[r2SCAN] MgTi4O8 (No. 216): cell volume per atom = 11 Å³ per atom
[HSE06] tetragonal SrZrO3 (No. 140): cell volume per atom = 14 Å³ per atom [lab value: SrZrO3 (Pnma): volume = 13.79 Å³/atom (diffraction)]